HSE gives TaW2N3 (R32) a near-Fermi-level density of states (DOS, window half-width ≈ 0.2 eV) of 0.386 states/eV per atom.
PBE0 predicts that KTl2InBr4 (P2/m) (-1.6% (100) biaxial strain) has a calculated Eg (direct) of 3.125 eV.
LDA (VWN) gives W5Mo (P4/mmm) (in the unit cell of Nb5Mo) a near-Fermi-level density of states (DOS, window half-width ≈ 0.2 eV) of 0.544 states/eV per atom.
HSE gives CdO (Fm-3m) (-1.6% [001] uniaxial strain) (remark: without LO-TO splitting) a maximum zone-center phonon frequency (no LO-TO splitting) of 294 cm-1. Experimentally, unstrained CdO (rocksalt, Fm-3m) has a highest zone-centre phonon of 262 cm⁻¹ (infrared measurements).
r2SCAN+D4 gives CuAlS2 (P42/m) a cell volume per atom of 22.6 Å³ per atom. Measurements on CuAlS2 (I-42d) find a volume of 18.38 Å³/atom (diffraction).
AM05 gives ordered Ba0.25Ca0.75Se (P4/mmm) a ΔEf of -2.07 eV/atom.
GGA-PBEsol predicts that Zr4ZnSn (I422) has a lowest zone-center optical phonon frequency (negative if imaginary) of 73.02 cm-1, a phonon resistivity ρph perpendicular to c at room temperature of 88.37 uOhm cm, a c-axis resistivity due to electron-phonon scattering at room temperature of 36.30 uOhm cm, an electron-phonon coupling strength λ of 0.490 and an electron mean free path (EMFP) at room temperature of 2.834 nm.
AM05+SOC predicts that Rb2CaMgSb2 (P-4m2) has a ΔEf of -0.65 eV/atom.
r²SCAN gives Mg4ZnS2Te2Se (Cm) a cell volume per atom of 26.6 Å³ per atom.
rVV10 predicts that VCu3 (Pm-3m) has a lowest zone-center optical phonon frequency (negative if imaginary) of 156.9 cm-1.
GGA-PBEsol gives VFeCoGa (F-43m) a near-Fermi-level density of states (DOS, window half-width ≈ 0.2 eV) of 0.816 states/eV per atom, an average Fermi velocity of 1.502 10⁵ m/s, a spin polarization ratio near the Fermi energy of 81.19 % and a maximum spin magnetic moment on a single atom of 0.565 Bohr magnetons.
rVV10 predicts that PH2F3 (Cmcm) has a lowest zone-center optical phonon frequency (negative if imaginary) of -32.79 cm-1.